Calculated properties

According to AM05, Hg5Se4Te (space group R3m) (-1.5% biaxial strain in the (0001) plane) has a cell volume per atom of 30.8 Å^3/atom.
According to r2SCAN+SOC, NaAu3ZrTe4 (space group P-42m) (-3.6% biaxial strain in the (100) plane) has a cell volume per atom of 29.4 Å^3/atom.
According to DFT-PBEsol, Ca3LaSe4 (space group Cmmm) has a cell volume per atom of 25.8 Å^3/atom.
According to PET-OMAD-S (machine-learned potential), KAuH2S2 (space group Pm) has a cell volume per atom of 18.9 Å^3/atom.
At the DFT (r2SCAN) level, ordered Al0.5Ga0.5Br3 (space group Fm-3m) shows a cell volume per atom of 32.6 Å^3/atom.
At the DFT (r2SCAN) level, Zr3NiLiCuAl3 (space group P-62c) (under 6 GPa) shows a cell volume per atom of 15.8 Å^3/atom.
According to hybrid DFT (HSE06), WCu2Zn (space group P4/mmm) has a cell volume per atom of 13.3 Å^3/atom.
According to PET-OMat-S (machine-learned potential), Ti8C2N3 (space group C2/m) has a cell volume per atom of 12.0 Å^3/atom.
According to DFT-PBEsol, SbAl4PAs4 (space group Imm2) (at 8 GPa) has a cell volume per atom of 21.8 Å^3/atom.
At the r2SCAN+D3(BJ) level, C7H5NO5 (space group P-1) ((100) in-plane biaxial strain of -1.6%) shows a cell volume per atom of 9.5 Å^3/atom. In the lab, unstrained C7H5NO5 (P-1) shows a volume of 9.91 Å³/atom (120 K, diffraction).
At the DFT (r2SCAN) level, TiNbPd8 (space group P4/m) shows a cell volume per atom of 15.1 Å^3/atom.
At the DFT-PBEsol level, tetragonal TaRu shows a cell volume per atom of 15.5 Å^3/atom. When it is measured, the volume is 15.79 Å³/atom (diffraction).
At the MACE-MPA-0 (machine-learned potential) level, GdNiSn4Ge2 (space group R-3m) shows a cell volume per atom of 24.0 Å^3/atom.
According to PET-OMat-S (machine-learned potential), BaCaCu8P4 (space group C2/m) (-0.75% biaxial strain in the (100) plane) has a cell volume per atom of 16.4 Å^3/atom.
At the DFT-PBEsol level, Ti5Cd3 (space group Cmmm) shows a cell volume per atom of 17.5 Å^3/atom.
According to DFT-PBEsol, ordered Sn0.4Ge0.6Se (space group Immm) has a cell volume per atom of 23.4 Å^3/atom.
According to MACE-MPA-0 (machine-learned potential), A15 Nb3Sn ((001) in-plane biaxial strain of +3%) has a cell volume per atom of 19.8 Å^3/atom. When unstrained Nb3Sn (Pm-3n) is measured, the volume is 18.42 Å³/atom (diffraction).
According to mBEEF, InAl3Sb2As2 (space group R3m) ((0001) in-plane biaxial strain of -0.75%) has a cell volume per atom of 27.0 Å^3/atom.
According to DFT (r2SCAN), Ta3Mo5 (space group Imm2) has a cell volume per atom of 16.4 Å^3/atom.
According to DFT-PBEsol, ScGa3Al3N7 (space group Cm) (-4.5% uniaxial strain along [010]) has a cell volume per atom of 11.1 Å^3/atom.
According to r2SCAN+SOC, HfMoSi2C4 (space group P3m1) has a cell volume per atom of 12.4 Å^3/atom.
According to PBEsol+D3(BJ), Cu3Au-type TiPt3 (-1% uniaxial deformation along [110]) has a cell volume per atom of 14.3 Å^3/atom. When unstrained TiPt3 (Pm-3m) is measured, the volume is 14.80 Å³/atom (diffraction).
According to SevenNet-l3i5 (machine-learned potential), ZrTi3Co2Ni2Ge4 (space group Pm) (under 1.5 GPa) has a cell volume per atom of 14.3 Å^3/atom.
According to hybrid DFT (HSE06), CrB-type YGe (space group Cmcm) has a cell volume per atom of 22.6 Å^3/atom.
According to hybrid DFT (HSE06), Eu2Pd2Ag (space group C2/c) has a cell volume per atom of 24.2 Å^3/atom.
According to MACE-MPA-0 (machine-learned potential), CaAuAs (space group P-6m2) (-1.2% uniaxial deformation along [1-100]) has a cell volume per atom of 23.0 Å^3/atom.
At the PET-OMat-S (machine-learned potential) level, Ba2GeTe3 (space group P-3m1) shows a cell volume per atom of 38.5 Å^3/atom.
According to DFT-PBEsol, AgZnSbSe2 (space group P2_1/m) has a cell volume per atom of 24.5 Å^3/atom.
At the r2SCAN+D3(BJ) level, CCl3F3Si (space group C2/m) shows a cell volume per atom of 20.7 Å^3/atom. Experiment gives it a volume of 21.24 Å³/atom (diffraction).
According to SevenNet-l3i5 (machine-learned potential), LiNi3C (space group Pm-3m) has a cell volume per atom of 10.6 Å^3/atom.
At the DFT-PBEsol level, Ti2Al (space group Cmcm) shows a cell volume per atom of 16.1 Å^3/atom.
At the BEEF-vdW level, Nb2Fe2In (space group P4/mbm) shows a cell volume per atom of 15.6 Å^3/atom.